Calculated properties

[SevenNet-0 (machine-learned potential)] NiZrGe₂ (Pmn2₁): formation energy = -0.49 eV per atom
[PBE] In₂Cu₂SSe₃ (C2): formation energy = -0.45 eV per atom
[MACE-MPA-0 (machine-learned potential)] Tl3VSeS3 (R3m): formation energy = -0.60 eV per atom
[AM05] NiFe₃Sb₇As (Pm) (remark: doubtful: it includes the strain energy of another functional's geometry): formation energy = -0.13 eV per atom
[PET-OMat-S (machine-learned potential)] Mo₃W₂Nb (Cmm2): formation energy = -0.03 eV per atom
[PET-MAD-S 1.6 (machine-learned potential)] MoSn₃W₄S₁₆ (P6̄m2) (remark: doubtful: it includes the strain energy of another functional's geometry): formation energy = -0.51 eV per atom
[PBEsol] PdRbCsBr₆ (F4̄3m): formation energy = -1.17 eV per atom
[PBEsol] SnHfSi₂O₈ (Immm): formation energy = -2.61 eV per atom
[PBEsol] NiCo₂RuSi₈ (P2/m) (remark: doubtful: it includes the strain energy of another functional's geometry): formation energy = -0.49 eV per atom
[LDA] Bi₂Te₂Se (R3̄m) (remark: doubtful: it includes the strain energy of another functional's geometry): formation energy = -0.27 eV per atom; vs observed: formation enthalpy = -102 kJ/mol (at 298 K, by electromotive force measurements)
[WC] Al₂Sc₂GaInN₆ (Cm) (remark: doubtful: it includes the strain energy of another functional's geometry): formation energy = -1.13 eV per atom
[PBE] AlMo₂N₃ (R32): formation energy = -0.68 eV per atom
[PBEsol] orthorhombic PdSi: formation energy = -0.61 eV per atom; vs observed: formation enthalpy = -54 kJ/mol
[PBE] Al₃Sc₅N₈ (Cmm2) (remark: doubtful: it includes the strain energy of another functional's geometry): formation energy = -1.62 eV per atom
[LDA] AlCoNi (F4̄3m) (remark: doubtful: it includes the strain energy of another functional's geometry): formation energy = 0.14 eV per atom
[MACE-MPA-0 (machine-learned potential)] Ag2In3 (P-3m1): formation energy = 0.00 eV per atom
[WC] Cu2TlS2 (I4/mmm) (remark: doubtful: it includes the strain energy of another functional's geometry): formation energy = -0.28 eV per atom
[RPBE] ZnPb (Pm-3m) (remark: doubtful: it includes the strain energy of another functional's geometry): formation energy = 0.16 eV per atom
[PBEsol] TiZrSr₂O₆ (Fm3̄m): formation energy = -3.32 eV per atom
[SevenNet-0+D3(BJ) (machine-learned potential)] In₃Se₂S (Cm), sheet, 1L nanosheet: formation energy = -0.47 eV per atom
[PBEsol] HfTi2N3 (I4/mmm): formation energy = -1.93 eV per atom
[SCAN] Sb₈SeSTe₁₀ (P1̄) (remark: doubtful: it includes the strain energy of another functional's geometry): formation energy = -0.11 eV per atom
[PBE] CsCl-type GaIr: formation energy = -0.37 eV per atom; vs observed: formation enthalpy = -86.6 kJ/mol, or -0.449 eV per atom (give or take 0.019, by direct synthesis calorimetry)
[MACE-MPA-0 (machine-learned potential)] GaInSb₂ (Cm): formation energy = -0.13 eV per atom